Benchmark for LiCa2Ge3 (Pnnm)

Volume: calculated: r²SCAN 22.32 Å³/atom; PBEsol 21.75 Å³/atom | measured: 22.54 Å³/atom (diffraction)